formula & space group & case & theory & remark & result & observed \\
\hline
AgAuSb2Te2 & Cc & temperature: 300 & Boltzmann equation in r²SCAN+rVV10 & - & directionally averaged lattice thermal conductivity κ$_{L}$ at room temperature from the r2SCAN phonon BTE 1.44 W/mK; worst-direction phonon thermal conductivity k$_{ph}$ at room temperature (Boltzmann transport, r2SCAN) 0.85 W/mK; ratio of largest to smallest principal lattice thermal conductivity at room temperature from the phonon Boltzmann equation at the r²SCAN level 2.07; ⟨Γ/ω⟩ (phonon BTE, r2SCAN, 300 K) 1.71 %; r2SCAN BTE coherent share of κ$_{lat}$ at room temperature 4.70 % & - \\
Cs6Lu8O12(O2)3 & P-1 & - & r²SCAN0 & - & calculated band gap 4.19 eV & - \\
Tb$_{12}$CuAl$_{3}$ & Im$\bar{3}$m, no. 229 & - & r2SCAN meta-GGA & - & average volume per atom 26.6 Å3/atom & - \\
Cu$_{2}$GeSb & P$\bar{6}$m2, no. 187 & - & r2SCAN meta-GGA & - & logarithmic average phonon frequency ω$_{log}$ in r2SCAN 9.8 meV; London magnetic penetration depth of the defect-free crystal from r2SCAN 33 nm; coherence length ξ of the defect-free superconductor calculated with the r2SCAN functional 588 nm; r2SCAN superconducting gap anisotropy on the Fermi surface 73 %; λ⟨ω²⟩ (r2SCAN) 89 meV² & - \\
γ′-TaCo$_{3}$ & - & double counting: fixed, bands: r2scan, kelvin: 600 & r²SCAN+DMFT at 600 K with a fixed double counting, paramagnetic, with an assumed rate for phonons & with mostly assumed scattering & DMFT-calculated specific electrical resistance at 600 K 35 micro-ohm cm; DMFT Seebeck coefficient at 600 K 12 μV/K & - \\
Mg7Si2Bi2 & R-3m & temperature: 900, bands: hse06, carriers: holes, doping: 19 & AMSET without the carriers' screening of phonons (r²SCAN's bands fitted to HSE06's, with spin-orbit coupling) & - & p-type carrier mobility at 900 K computed with AMSET 26 cm²/(V s); AMSET hole mobility along the second-best axis at 900 K 35 cm²/(V s); Fröhlich scattering fraction for holes in the impurity-free crystal at 900 K 88 %; polar optical phonon scattering rate of holes in the pure crystal at 900 K 108.3 per ps; hole mobility at p = 10¹⁹ cm⁻³ and 900 K (AMSET) 25 cm²/(V s); hole conductivity σ$_{p}$ from AMSET (10¹⁹ holes/cm³, 900 K) 403 S/cm & - \\
FeF$_{4}$ & I4$_{1}$md, no. 109 & - & HSE06 hybrid DFT & - & ΔH$_{f}$ -2.06 eV per atom & - \\
ZnGa2SnN4 & Pc & - & r²SCANh & without LO-TO splitting & highest optical phonon frequency at Γ 708 cm^-1 & - \\
Sc$_{2}$Ti$_{2}$O$_{7}$ & C2/m, no. 12 & temperature: 300, grain: 20 & Boltzmann equation in PET-MAD, on a structure that the potential relaxed and DFT didn't & - & average lattice thermal conductivity at room temperature for a grain size of 20 nm (BTE, machine-learning potential) 3.20 W/mK & - \\
SrSe$_{3}$ & P$\bar{4}$, no. 81 & - & r²SCAN+rVV10 & - & bulk modulus 39 GPa & - \\
Sr3PbS4 & Pm-3m & - & a fit to the RPA's screening (on r²SCAN's bands) & - & range-separation parameter of the model dielectric function 1.21 Å⁻¹ & - \\
Ca$_{3}$Cr$_{2}$Si$_{3}$O$_{12}$ & Ia$\bar{3}$d, no. 230 & - & r2SCAN meta-GGA & - & average volume per atom 10.8 Å3/atom & volume 10.79 Å³/atom (diffraction) \\